Computed values

According to PET-OMat-S (machine-learned potential), Zr$_3$PdNiCuAl$_3$ in P$\bar{6}$ has an average volume per atom of 16.9 A^3/atom. At the PET-MAD-S 1.6 (machine-learned potential) level, Ti$_4$GaC$_2$Se in P$\bar{6}$m2 shows an average volume per atom of 13.6 A^3/atom. At the PET-OMat-S (machine-learned potential) level, ordered Hf$_{0.5}$Zr$_{0.5}$WAg in Imma shows an average volume per atom of 18.3 A^3/atom. At the HSE06+D3 level, ordered HfS$_{1.5}$Se$_{0.5}$ in Pm shows an average volume per atom of 23.5 A^3/atom. At the PET-OMat-S (machine-learned potential) level, Ta$_3$Nb$_4$Rh in P4/mmm shows an average volume per atom of 17.8 A^3/atom. According to MACE-MPA-0 (machine-learned potential), ZrFeNiSi$_2$ in I$\bar{4}$m2 has an average volume per atom of 13.8 A^3/atom. According to DFT (PBEsol), MgZr2Au3 in P4/mmm has an average volume per atom of 18.4 A^3/atom. According to r2SCAN+SOC, Y3PdZn2 in P4/mmm has an average volume per atom of 22.2 A^3/atom. According to PET-MAD-S 1.6 (machine-learned potential), Mg$_2$Ag$_3$In in P$\bar{3}$m1 has an average volume per atom of 18.5 A^3/atom. At the PET-OMat-S (machine-learned potential) level, Sc$_5$IrNi$_4$ in P4/mmm shows an average volume per atom of 16.1 A^3/atom. At the r2SCAN meta-GGA level, ordered Sr$_2$Si$_{0.25}$Ge$_{0.75}$O$_4$ in P1 shows an average volume per atom of 14.8 A^3/atom. According to MACE-MPA-0 (machine-learned potential), CuBiO$_3$ in Pnma has an average volume per atom of 13.1 A^3/atom. According to r2SCAN meta-GGA, ordered MnAu$_5$Al$_{0.5}$In$_{0.5}$ in I4/mmm has an average volume per atom of 18.5 A^3/atom. At the r2SCAN meta-GGA level, In$_2$AlAs$_2$Sb in Cm shows an average volume per atom of 28.5 A^3/atom. At the r2SCAN meta-GGA level, barium sulfide in P6$_3$/mmc shows an average volume per atom of 32.6 A^3/atom. Experimentally, BaS (Fm-3m) has a volume of 32.58 Å³/atom (diffraction). At the r2SCAN meta-GGA level, zirconium ditelluride in C2/m shows an average volume per atom of 27.2 A^3/atom. At the r2SCAN meta-GGA level, Ge5C3 in I-42m shows an average volume per atom of 14.3 A^3/atom. At the r2SCAN meta-GGA level, MnCr2WO8 in Cmmm (remark: not the ground state) shows an average volume per atom of 10.1 A^3/atom. At the r2SCAN meta-GGA level, AgPd$_4$Sn in F$\bar{4}$3m shows an average volume per atom of 17.2 A^3/atom. According to PET-OMAD-S (machine-learned potential), TiHf$_5$Zr$_3$ in P$\bar{6}$2m has an average volume per atom of 21.1 A^3/atom. At the DFT-LDA level, HgZn4S3Se2 in Imm2 shows an average volume per atom of 21.1 A^3/atom. At the DFT (PBEsol) level, cesium manganese bromide in P6$_3$/mmc (remark: not the ground state) shows an average volume per atom of 31.5 A^3/atom. Measurements on it find a volume of 32.76 Å³/atom (diffraction). According to r2SCAN meta-GGA, Sr$_2$CuFeO$_3$S in P4/nmm has an average volume per atom of 14.8 A^3/atom. According to PET-OMat-S (machine-learned potential), Mn$_5$Fe$_2$Ni$_3$ in P4/mmm has an average volume per atom of 12.0 A^3/atom.